Simulation summary

Task: estimate the PBEsol result for cadmium telluride ((001) in-plane biaxial strain of +2.4%).
Answer: atomic volume 35 Å³/atom
In the lab, unstrained CdTe (F-43m) shows a volume of 34.01 Å³/atom (diffraction).

Task: estimate the PBE result for SiGe (Pmma).
Answer: atomic volume 22 Å³/atom

Q: What does r2SCAN give for ceria (CeO2) ((001) in-plane biaxial strain of +1%)?
A: The atomic volume is 14 Å³/atom.
Measurements on unstrained CeO2 (Fm-3m) find a volume of 13.18 Å³/atom (298 K, diffraction).

Q: What does PBE+D3(BJ) give for ordered Mg0.5Zn0.5O (P4/mmm)?
A: The atomic volume is 10 Å³/atom.